At the PBE level, HfSi₅N₈ (No. 166) shows a mass per unit volume of 5.469 g/cm³, an average nearest-neighbor distance of 1.852 angstrom, a lattice constant a of 5.670 angstrom, a c-axis lattice parameter of 14.10 angstrom and an average distance from the Hf site to its 6 nearest neighbors of 2.088 angstrom.

According to LDA, InB₃P₄ (No. 215) (remark: doubtful) has a Vickers hardness (empirical model) of 11.89 GPa, a polycrystalline longitudinal sound velocity of 7.734 km s⁻¹, an aggregate shear-wave velocity VS of 4.482 km s⁻¹ and a Debye temperature ΘD from the average sound velocity of 609.3 K.

At the PBE level, spinel Lu₂CdSe₄ shows a me* of 0.13 m_e.

At the PBEsol level, the copper manganese oxide CuMnO₂ (No. 2) ((001) in-plane biaxial strain of +1.5%) (remark: doubtful) shows a directionally averaged hole effective mass (harmonic mean) of 2.811 m_e.

According to SCAN, HfPtS4 (P2/m) has a me* of 0.44 m_e.

At the PBEsol level, Mg3PdCu8 (P-4m2) shows an average volume per atom of 13 Å^3/atom.

At the PBE level, B1 silicon carbide shows an average volume per atom of 8 Å^3/atom. In the lab, SiC (R3m) shows a volume of 10.33 Å³/atom (diffraction).

According to B3LYP, MoSeTe (No. 187) ((0001)-plane biaxial strain: -3%, cell clamped out of plane) has a calculated Eg^dir of 1.737 eV.

At the PET-MAD-S 1.6+D3(BJ) (machine-learned potential) level, sellaite (magnesium fluoride) ((001) in-plane biaxial strain of +1%) shows an energy relative to the unstrained structure of 1.363 meV/atom and an average in-plane normal stress (+ tensile, − compressive) of 2.006 GPa.

According to PBE, PdNiAu2Sn4 (P-3m1) (+2.4% biaxial strain in the (0001) plane) has a density of states within about 0.2 eV of the Fermi energy of 0.452 states/eV per atom.

According to PBEsol, ordered InP₀.₂₅Sb₀.₇₅ (No. 25) has a formation energy per atom of -0.1 eV/atom.

At the PBE level, Mg₂CdPAs (No. 156) shows a calculated band-gap energy of 0.5 eV.

According to SevenNet-0 (machine-learned potential), ordered Sc₀.₆₂₅Al₀.₁₂₅In₀.₂₅N (No. 3) ((001) in-plane biaxial strain of -2.25%) has an average volume per atom of 11 Å^3/atom.

According to r2SCAN, monoclinic sodium hydroxide ((001) in-plane biaxial strain of -1%) has an average volume per atom of 10 Å^3/atom. In experiments on unstrained NaOH (P21/m), the volume is 10.98 Å³/atom (diffraction).

At the PBEsol level, intermetallic CeRhZn₂In₃ (No. 115) (with the lattice vectors of CeRhCd₂In₃) shows an average nearest-neighbor distance of 2.859 angstrom and an average distance from the Zn site to its 11 nearest neighbors of 3.118 angstrom.

At the rev-vdW-DF2 level, TaMoS₂Se₂ (No. 187) shows a lowest optical-branch frequency at the BZ center (negative for an imaginary mode) of 16.49 cm^-1.

According to MACE-MPA-0 (machine-learned potential), the gallium scandium oxide GaScO₃ (No. 146) has an average volume per atom of 11 Å^3/atom.

At the Stillinger-Weber (force field) level, Cd4HgS2Te3 (Cm) (-1% biaxial strain in the (100) plane) shows an average volume per atom of 30 Å^3/atom.

At the PBE level, ordered Co₂Hf₀.₅Zr₀.₅Si₂ (No. 12) shows a min. Zr–1NN distance of 2.889 angstrom and a maximum distance from Zr to its first-shell neighbors of 3.054 angstrom.

According to PBE0@PBE, MgCdHF₃ (No. 63) (at p = 9 GPa) has a calculated Eg^dir of 7.661 eV.

According to EAM (force field), intermetallic Fe₃PdPt₃Ni₅ (No. 47) (remark: doubtful: it relaxed to a cell whose proportions differ from the given one's by over 8%) has a lowest optical-branch frequency at the BZ center (negative for an imaginary mode) of 80.77 cm^-1.

According to revPBE+D3(BJ), intermetallic Li₂MgPb (No. 194) ((101̄0) in-plane biaxial strain of +1.2%) has a calculated band-gap energy of 0.0 eV.

According to PBE+D3(BJ), ZnHgI4 (P-4m2) (+1.2% biaxial strain in the (001) plane) (remark: without LO-TO splitting) has a top zone-centre optical mode of 188 cm^-1.

According to r2SCAN, intermetallic CoRuCu₄ (No. 123) (remark: doubtful: it includes the strain energy of another functional's geometry) has a formation energy per atom of 0.7 eV/atom.

At the r2SCAN level, Sr3Zr2SnO9 (P4/mmm) (at 4 GPa) shows a lattice constant a of 4.099 angstrom, a c-axis lattice parameter of 12.24 angstrom, a mass per unit volume of 5.717 g/cm³, an average nearest-neighbor distance of 2.204 angstrom and an average distance from the Sr site to its 12 nearest neighbors of 2.894 angstrom.

At the PET-OMat-S (machine-learned potential) level, sulvanite-type copper tantalum selenide (under uniaxial strain of +2.4% in the [111] direction) shows an average volume per atom of 24 Å^3/atom.

According to MACE-MPA-0 (machine-learned potential), ordered IrGe₀.₅Si₀.₅ (No. 11) has an incompressibility of 188 GPa.

At the PBEsol level, MgCd₂PAs (No. 156) (under uniaxial strain of +3.6% in the [112̄0] direction) shows an average lateral strain of -1.186 %.

At the HSE06@PBE level, wurtzite cadmium selenide (No. 186) (under uniaxial strain of -1.5% in the [112̄0] direction) shows a calculated Eg^dir of 1.483 eV. Experiment gives unstrained CdSe (P63mc) a band gap of 1.74 eV (300 K).

At the r2SCAN level, A15 Mo3Al (Pm-3n) (+2.4% biaxial strain in the (001) plane, other dimensions held) shows an average nearest-neighbor distance of 2.578 angstrom, a min. Al–1NN distance of 2.782 angstrom and a maximum distance from Al to its first-shell neighbors of 2.832 angstrom.

According to LDA, L12 Ni₃Ge has a Poisson's ratio (Voigt–Reuss–Hill average) of 0.311, a polycrystalline longitudinal sound velocity of 6.287 km s⁻¹, an aggregate shear-wave velocity VS of 3.294 km s⁻¹ and a Debye temperature ΘD from the average sound velocity of 499.4 K.

According to PBE, delta-vanadium(V) oxide has an average volume per atom of 11 Å^3/atom. Measurements on V2O5 (Pmmn) find a volume of 12.65 Å³/atom (diffraction).